DFT results

Formula	Space group	System	Theory	Mean atomic volume [Å³ per atom]	expt.
MgZnCdO3	P1	-	PBEsol	13.1	-
Pb₃SnSe₃Te	R3m	-2% isotropic strain within the (0001) plane	GFN1-xTB (tight binding)	25.6	-
ordered Hf₀.₅Zr₁.₅Pd	P4mm	-	r2SCAN+SOC	19.8	-
Ti2ZnN	P63/mmc	-1% biaxial strain in the (0001) plane	AM05	12.6	-
barium tin oxide (BaSnO₃)	Cmcm	-	LDA	14.0	BaSnO3 (Pm-3m): volume 13.87 Å³/atom (diffraction)
ordered Ge₀.₇₅Si₀.₂₅	P3m1	-	PBEsol	22.0	-
Sc₆AlSn	P4/mmm	-	optB88-vdW	21.8	-
V₅Al	Cmmm	-	r2SCAN+SOC	13.6	-